Simulation summary

When BaCaHf2O6 (I-42m) (at 3 GPa) is calculated with HSE06@PBE, the calculated lowest direct band-gap energy E_dir is 5.993 eV.
In the lab, SnS (orthorhombic, Pnma) shows a density of 5.08 g/cm³. When SnS (tin monosulfide) (P6_3mc) is calculated with rev-vdW-DF2, the density is 4.764 g/cm3, the average nearest-neighbor distance is 2.705 Å, the length of lattice vector a is 3.908 Å and the ⟨dNN⟩ (Sn site, 3-fold coordination) is 2.705 Å.
When Al2S3 (aluminum sulfide) (R-3c) is calculated with GGA-PBE, the min. optical phonon freq. at Γ (imag. as negative) is 164.1 1/cm.
We ran SevenNet-l3i5 (machine-learned potential) on Ta2WVP4 (P3m1) and found that its min. optical phonon freq. at Γ (imag. as negative) is 80.75 1/cm.
We ran GGA-PBEsol on cubic Laves phase yttrium dialuminide (+1% biaxial strain in the (001) plane) (remark: without LO-TO splitting) and found that its highest phonon wavenumber at q = 0 (without LO–TO splitting) is 384 1/cm.
When AlN (F-43m) is measured, the smallest direct gap is 5.93 eV (film, spectroscopic ellipsometry). We ran GW (G0W0 from PBE) on AlN (Fm-3m) and found that its calculated lowest direct band-gap energy E_dir is 7.313 eV.
When Mo3W5N8 (P-3m1) is calculated with revPBE (remark: doubtful: the cells may differ in a second way, such as a distortion that only some of them made, so their differences needn't come from the stated change), the DOS near EF (about ±0.4 eV) is 0.438 states/eV per atom.
When PbBr2 (P42/mnm) is calculated with r2SCAN meta-GGA (remark: without LO-TO splitting), the highest phonon wavenumber at q = 0 (without LO–TO splitting) is 150 1/cm.